Calculated properties

## AuAg (space group R-3m)
DFT (LDA) results
cell volume per atom: 16.4 Å^3/atom

## YGaAl2N4 (space group P-42m)
PET-MAD-S 1.6 (machine-learned potential) results
cell volume per atom: 12.4 Å^3/atom

## rock-salt TiC (space group Fm3̄m), uniaxially strained by +2% along [111]
DFT-HSE06 results
cell volume per atom: 10.1 Å^3/atom
lab value: unstrained TiC (Fm-3m): volume 10.13 Å³/atom (diffraction)

## rhombohedral Ti₆VMoC₄ (space group R3m)
HSE03+SOC results
cell volume per atom: 12.5 Å^3/atom

## cubic LaAu₂Cd (space group Fm3̄m)
DFT-PBEsol results
cell volume per atom: 22.3 Å^3/atom

## tetragonal SrMg₂Hf₂O₇ (space group I4/mmm)
MACE-MPA-0 (machine-learned potential) results
cell volume per atom: 12.8 Å^3/atom

## Al2In2NAsSb2 (space group Fmm2)
DFT-r2SCAN results
cell volume per atom: 24.4 Å^3/atom

## Au (space group Fm-3m)
DFT-r2SCAN results
cell volume per atom: 17.5 Å^3/atom
lab value: volume 16.96 Å³/atom (diffraction)

## pyrite-type ZnO₂
DFT-HSE06 results
cell volume per atom: 9.7 Å^3/atom

## monoclinic CaAuInGa (space group C2/m), at p = 3 GPa
DFT-HSE06 results
cell volume per atom: 20.9 Å^3/atom

## orthorhombic BaZnO₂ (space group Cmcm), (010) plane strained biaxially by +2%
r2SCAN+D3(BJ)-ATM results
cell volume per atom: 15.7 Å^3/atom
lab value: unstrained BaZnO2 (P3121): volume 17.00 Å³/atom (diffraction)

## Ti3TaNb2W3Al3 (space group Cmm2)
HSE12s+SOC results
cell volume per atom: 16.3 Å^3/atom

## α-AgGaO₂, uniaxially strained by +2% along [112̄0]
DFT (LDA) results
cell volume per atom: 11.7 Å^3/atom
lab value: unstrained AgGaO2 (Pna21): volume 13.59 Å³/atom (293 K, diffraction)

## hexagonal KS (space group P6̄m2)
DFT-PBEsol results
cell volume per atom: 29.5 Å^3/atom

## rhombohedral CdCN₂ (space group R3̄m)
DFT-r2SCAN results
cell volume per atom: 13.2 Å^3/atom
lab value: volume 13.10 Å³/atom (diffraction)

## tetragonal ScNb₂Zn (space group P4/mmm)
optB86b-vdW results
cell volume per atom: 17.7 Å^3/atom

## rhombohedral KAsF₆ (space group R3̄), uniaxially strained by +1.5% along [0001]
PET-OMat-S (machine-learned potential) results
cell volume per atom: 15.4 Å^3/atom
lab value: unstrained KAsF6 (R-3): volume 14.17 Å³/atom (291 K, diffraction)

## rhombohedral SnTl₂Se₂O₈ (space group R3̄m)
DFT-PBEsol results
cell volume per atom: 16.1 Å^3/atom

## monoclinic Ta₅Mo (space group P2/m)
DFT-HSE06 results
cell volume per atom: 17.6 Å^3/atom

## MgCd2O3 (space group P-3m1), +0.75% biaxial strain in the (0001) plane
DFT-r2SCAN results
cell volume per atom: 12.0 Å^3/atom

## antiperovskite Sc3InN (space group Pm-3m)
DFT-r2SCAN results
cell volume per atom: 17.8 Å^3/atom
lab value: volume 17.60 Å³/atom (diffraction)

## tetragonal Fe₂PtPd (space group P4/mmm), (001) plane strained biaxially by +1.6%
DFT-PBEsol results
cell volume per atom: 13.5 Å^3/atom

## MnCo5Pt2 (space group I4/mmm)
DFT-HSE06 results
remark: doubtful
cell volume per atom: 13.3 Å^3/atom

## CdI2-type SiS₂ (space group P3̄m1)
r2SCAN+D3(BJ) results
cell volume per atom: 18.1 Å^3/atom
lab value: SiS2 (I-42d): volume 21.34 Å³/atom (diffraction)